Computed values

Crystal & Symmetry & System & Functional & Theoretical band gap [eV] & measured \\
\hline
perovskite MgGeO3 & - & - & RS-DDH & 5.73 & MgGeO3 (Pbca): optical gap 5.68 eV (polycrystal, 295 K, diffuse reflectance) \\
Sc6As4TeS & C2/m, monoclinic & uniaxial strain ∥ [001]: +2%, transverse dimensions constant & HSEsol & 0.00 & - \\
Ga2Ca2O5 & Ima2, orthorhombic & -2% isotropic strain within the (001) plane & r2SCAN & 3.26 & - \\
Sn4CuCoNi2 & P-3m1, trigonal & at the lattice parameters of Ni2AuCuSn4 & PBEsol & 0.00 & - \\
Zn2BaRb2S4 & P-1, triclinic & - & sX-LDA & 2.51 & - \\
As2S3 & P-1, triclinic & under uniaxial strain of +0.5% in the [010] direction & sX-LDA & 2.38 & unstrained As2S3 (amorphous): optical gap 2.4 eV (Tauc gap, bulk glass, approximate) \\
SnSSe & Ima2 & Ima2 order with 57% unlike pairs & r2SCANh & 2.62 & SnSSe (alloy, P-3m1): band gap 1.59 eV (nanostructure, diffuse reflectance) \\
TiHf4S5Se5 & P3m1, trigonal & biaxially strained by +2% in the (0001) plane, cell otherwise fixed & r2SCANh & 0.96 & - \\
SnTaZrS6 & Cm, monoclinic & - & optPBE-vdW & 0.00 & - \\
TiHf2N & Cmmm, orthorhombic & at the lattice parameters of Hf2ZrN & HSE06 & 0.00 & - \\
FeZrYGe2 & C2/m, monoclinic & - & rev-vdW-DF2 & 0.00 & - \\
Hf2TiRuO8 & C2/m & - & r2SCAN & 0.41 & - \\
CoNiP & P4/nmm & - & SCAN & 0.00 & - \\
AlCuAgMn & F-43m, cubic & -1% isotropic strain within the (001) plane & r2SCAN & 0.00 & - \\
ZnCd3MgS3Se2 & P1, triclinic & P1-ordered, unlike-pair fraction 45% & WC & 1.22 & - \\
ZnMg5 & Pmma, orthorhombic & - & HSE12s & 0.00 & - \\